Computed values

* half-Heusler hafnium nickel tin (space group F-43m, cubic): PET-OMat-S (machine-learned potential) mean atomic volume 18.9 A^3/atom; vs experiment: volume = 18.77 Å³/atom (diffraction)
* ordered TiSi0.5Ge0.5 (space group Pmmm, orthorhombic), +1.5% (001) biaxial strain: PBE mean atomic volume 15.6 A^3/atom
* magnesium antimonide (Mg3Sb2) (space group P-3m1, trigonal): PBEsol+SOC mean atomic volume 25.8 A^3/atom; vs experiment: volume = 26.18 Å³/atom (diffraction)
* SnPt2S6 (space group P-31m, trigonal), +2% (0001) biaxial strain: rev-vdW-DF2 mean atomic volume 21.1 A^3/atom
* HfZr2TiO8 (space group Pmm2): PBE mean atomic volume 11.1 A^3/atom
* ordered Zr0.5Ti0.5S2 (space group I-4m2, tetragonal): PET-MAD-S 1.6 (machine-learned potential) mean atomic volume 22.1 A^3/atom
* GaAlNP (space group P3m1), at 6 GPa: PBEsol mean atomic volume 14.8 A^3/atom
* ordered HfSn0.5Si0.5O4 (space group I-4m2, tetragonal): PBE mean atomic volume 12.3 A^3/atom
* InGaAs2 (space group P3m1): PBEsol mean atomic volume 25.4 A^3/atom
* ordered PdGe0.25Si0.75 (space group Pm, monoclinic): PBE mean atomic volume 15.4 A^3/atom
* CaZrAg2Pb2 (space group P-62m, hexagonal), P = 2 GPa: PET-MAD-S 1.6 (machine-learned potential) mean atomic volume 23.0 A^3/atom
* cubic copper nitride, -2.4% strain applied along the [001] axis: AM05 mean atomic volume 13.4 A^3/atom; vs experiment: unstrained Cu3N (Pm-3m): volume = 13.87 Å³/atom (diffraction)
* LaBiFe2O6 (space group R3, rhombohedral), -4.5% (11-20) biaxial strain: PBE mean atomic volume 11.9 A^3/atom
* lanthanum zirconate (La2Zr2O7) (space group Fd-3m, cubic): r2SCAN mean atomic volume 14.4 A^3/atom; vs experiment: volume = 14.35 Å³/atom (diffraction)
* Ru4Co3 (space group R3), at 10 GPa: CHGNet 0.3.0 (machine-learned potential) mean atomic volume 12.2 A^3/atom
* Ni3Cu3Sn2 (space group Pm, monoclinic), P = 2.5 GPa: PBEsol mean atomic volume 12.8 A^3/atom